DFT results

formula & symmetry & case & experimental value & functional & remark & result \\
\hline
Hf$_{3}$CuGa$_{3}$ & #12 & (113) surface plane & - & DFT-r2SCAN & - & surface energy per unit area 1.85 J/m2 \\
LiYGe & #189 & - & - & DFT-r2SCAN & - & elastic shear modulus 52 GPa; Young's modulus 122 GPa \\
ZrCuAl$_{2}$ & #123 & - & - & DFT-r2SCAN & - & total magnetic moment per atom 0.00 μB per atom \\
gallium arsenide & - & - & - & DD-RSH-CAM with spin-orbit coupling & - & calculated difference between the lowest direct and fundamental band gaps (E$_{dir}$ − E$_{g}$) in DD-RSH-CAM 0.00 eV \\
Pd$_{7}$Au$_{5}$ & #12 & He interstitial (He$_\text{i}$) & - & DFT-r2SCAN & - & interstitial helium binding energy -3.03 eV; effective volume of one added helium atom 9.6 Å3; He-induced change in net cell magnetic moment (one atom added) 0.00 Bohr magnetons \\
Cd$_{4}$GeSe$_{6}$ & #9 & neutral vacant Se site (VSe), Se-rich & - & r²SCAN+rVV10 & - & defect formation enthalpy ΔH$_{f}$ 1.48 eV \\
Sr$_{2}$MgZr$_{3}$O$_{9}$ & #123 & start: r²SCAN & - & G0W0@r²SCAN & - & G0W0-corrected r2SCAN minimum direct band gap 4.57 eV; G₀W₀/r²SCAN gap difference E$_{g}$(direct) − E$_{g}$(fundamental) 0.44 eV \\
Y$_{2}$Ni$_{3}$In$_{5}$ & #36 & (010) surface plane & - & the study of adsorption in BEEF-vdW (on RPBE's structures) & - & BEEF-vdW ensemble uncertainty in the H adsorption energy 0.09 eV; BEEF-vdW ensemble spread in ΔE$_{ads}$(CO) 0.11 eV; BEEF-vdW error estimate for the adsorption energy of H relative to that of CO 0.15 eV \\
FeSi$_{23}$O$_{48}$ & #5 & - & - & DFT-r2SCAN & the magnetic order is undecided & total magnetic moment per atom 0.06 μB per atom \\
Pt$_{5}$B$_{2}$ & #15 & - & - & DFT-r2SCAN & - & smallest principal plasma frequency 4.64 eV; maximum plasma frequency over all directions 5.39 eV; plasma energy along the a direction 5.38 eV; intraband plasma frequency for b-axis polarisation 5.03 eV; plasma frequency along the c axis 4.65 eV; √⟨v_F²⟩ 5.92 10⁵ m/s \\
BaAu$_{2}$Zn$_{2}$ & #139 & (001) surface plane & - & r²SCAN+rVV10 & - & surface energy per unit area 0.96 J/m2 \\
ScNbGe & P4/nmm & - & - & DFT-r2SCAN & - & elastic shear modulus 45 GPa; Young's modulus 120 GPa \\
Nb$_{5}$Ge$_{3}$B & #193 & (11-20) surface plane & - & DFT-r2SCAN & - & surface energy per unit area 2.11 J/m2 \\
AgZnGaSe3 & Cm & - & - & DFT-r2SCAN & - & volume per atom 24.2 Å³/atom \\
TaWB2 & Amm2 & - & - & DFT-r2SCAN & - & ΔE$_{f}$ -0.64 eV/atom \\
UPt$_{8}$ & #139 & - & - & DFT-r2SCAN & - & calculated band gap 0.00 eV \\
Zr$_{2}$Te & #62 & (101) surface plane & - & DFT-r2SCAN & - & WF 3.29 eV \\
LiSr$_{2}$Zn & #38 & compare: mixture & - & RPBE against the same mixture relaxed again & - & energy above the competing-phase mixture (RPBE) 2 meV atom⁻¹ \\
La$_{2}$Cu$_{2}$O$_{5}$ & #55 & (010) surface plane & - & DFT-r2SCAN & on (010), next to Cu, La and O & DFT-r2SCAN reaction barrier for H$_{2}$ dissociation from the adsorbed molecular precursor 0.81 eV; kinetic barrier to dissociative adsorption of H$_{2}$ gas with the r2SCAN meta-GGA 0.71 eV; E$_{TS}$ for H$_{2}$ dissociation in r2SCAN 0.71 eV \\
ScInTe3 & R3m & - & - & DFT-r2SCAN & - & elastic shear modulus 12 GPa; Young's modulus 29 GPa \\
LuBi$_{7}$V$_{24}$O$_{72}$ & #5 & - & - & DFT-r2SCAN & - & volume per atom 15.2 Å³/atom \\
CsCl-type ZrZn & - & (110) surface plane & - & DFT-r2SCAN & - & WF 4.09 eV \\
hexagonal GST124 & - & (0001) surface plane & - & r²SCAN+rVV10 & - & E$_{vac}$ − E$_{VBM}$ 5.05 eV \\
ullmannite-type BiIrS & - & - & - & HSE06 with spin-orbit coupling where it matters, at 300 K & - & density of states effective mass of holes calculated with the HSE06 hybrid functional 1.27 m_0 \\
pyrochlore lutetium stannate & - & - & - & HSE06 (on a learned potential's structures, which DFT didn't relax again where its forces were small, with any size correction from that potential's own relaxations, and in HSE06's lattice) & - & HSE06 migration barrier of interstitial H along the lowest-energy path 0.551 eV \\
Si$_{6}$O$_{11}$(C$_{4}$H$_{10}$N$_{2}$)(OH)$_{2}$ & #15 & gap: HSE06, wavelength: 589, thickness: 500 & - & r²SCAN with independent particles and HSE06's gap & - & polarization anisotropy of the absorption onset 0.18 eV; abs. coeff. (589 nm) 0.00 per μm; photovoltaic efficiency limit for an absorber thickness of 500 nm 0.0 %; high-frequency dielectric constant ε$_{∞}$ in the independent-particle approximation 2.15; ν$_{d}$ 77.7 \\
CuCd$_{2}$InSe$_{4}$ & #8 & - & CuCd2InSe4 (alloy, F-43m): band gap 1.05 eV & r²SCAN+rVV10 & - & calculated band gap 0.00 eV \\
NdNiGa$_{4}$ & #63 & - & - & DFT-r2SCAN & - & density 7.59 g/cm^3; E$_{compound}$ − E$_{competing}$ phases 30 meV atom⁻¹; N(E$_{F}$) 0.32 per eV per atom \\
MnFeGa & #194 & - & - & DFT-r2SCAN & - & maximum magnetic moment on an individual atom 3.49 Bohr magnetons; magnetization 1.75 T; magnitude of the spin polarization at the Fermi level 70 %; energy by which FM order is favored over the best competing order 29.3 meV per magnetic atom \\
Zn2PN3 & Cmc21 & - & band gap 4.2 eV (powder, N K-edge X-ray emission and absorption spectroscopy) & DD-RSH-CAM with spin-orbit coupling & - & calculated band gap 4.80 eV \\
Li$_{4}$MgHg & #11 & (011) surface plane & - & DFT-r2SCAN & - & WF 2.89 eV \\
Ag16BiAl15Se8S24 & No. 1 & - & - & r²SCANh & - & calculated band gap 2.63 eV \\